B1 yttrium monoselenide, -2% biaxial strain in the (001) plane | PET-MAD-S 1.6 (machine-learned potential) | volume: 23.1 Å³ per atom; vs experiment: unstrained YSe (Fm-3m): volume 23.19 Å³/atom (diffraction)